perovskite CaRhO3: calculated and measured properties

### Debye temperature
| source | value | notes |
|---|---|---|
| r²SCAN | 546 K | calculated |
| expt. | 530 K | from the heat capacity |